Crystal & Space group & System & Functional & Remark & Result & expt. \\
\hline
fcc platinum & - & external pressure of 6 GPa & PW91 & - & density of states within about 0.2 eV of the Fermi energy 1.757 states/eV per atom; average band velocity magnitude at EF 4.387 10⁵ m/s; unscreened plasma energy averaged over polarisation directions 9.004 eV; mean ρ0 × λ over crystal directions 3.444 10⁻¹⁶ Ω m² & Pt (fcc, Fm-3m) at ambient pressure: plasma energy 5.15 eV (optical) \\
rock-salt HfN & Fm-3m & +3% biaxial strain in the (001) plane & DFT-r2SCAN & - & density of states within about 0.2 eV of the Fermi energy 0.306 states/eV per atom; average band velocity magnitude at EF 10.68 10⁵ m/s; unscreened plasma energy averaged over polarisation directions 8.984 eV; basal-plane Drude plasma energy ħω_p 8.835 eV; bare c-axis plasma frequency ωp,c 9.274 eV; mean ρ0 × λ over crystal directions 6.832 10⁻¹⁶ Ω m² & HfN (Fm-3m): plasma energy 8.01 eV (film, 295 K, Drude-Lorentz fit to published optical spectra), plasma energy 7.3 eV (film, 295 K, Drude-Lorentz fit to published optical spectra) \\
B2 ZrRu & Pm-3m & - & DFT-PBE & - & density of states within about 0.2 eV of the Fermi energy 0.298 states/eV per atom; average band velocity magnitude at EF 6.376 10⁵ m/s; unscreened plasma energy averaged over polarisation directions 4.974 eV; mean ρ0 × λ over crystal directions 15.62 10⁻¹⁶ Ω m² & - \\
cadmium selenide (CdSe) & Fm-3m, No. 225 & - & DFT-PBE & doubtful & density of states within about 0.2 eV of the Fermi energy 0.179 states/eV per atom & - \\